DFT results

Formula	Space group	System	Functional	Computed smallest direct gap [eV]	lab value
potassium hexafluorogermanate	No. 164	uniaxial strain ∥ [0001]: -1%	HSE06@PBE	8.477	-
WMoS₂Se₂	No. 156	pressure: 1.5 GPa	PBE0@PBE	2.561	WMoS2Se2 (alloy, P63/mmc): optical gap = 1.74 eV (nanostructure, UV-Vis absorbance)
MgCd₂ZnTe₄	No. 6	pressure: 6 GPa	PBE0@PBE	2.845	-
In2GeSiO7	Cm	-2% biaxial strain in the (001) plane	DFT-PBEsol	2.782	-
delta-gallium selenide	No. 186	under biaxial strain of +2.4% in the (0001) plane, other dimensions fixed	PBE+D4	0.340	GaSe (P63mc): band gap = 3.0 eV (film, 2 layers, 77 K, scanning tunnelling spectroscopy)
indium metaphosphate	No. 9	(001) plane strained biaxially by +0.8%	PBE0@PBE	7.006	-
Al2AsSb	P-4m2	-	GW (G0W0 from LDA)	1.124	-
HfSnTe₄	No. 82	-	PBE0@PBE	1.873	-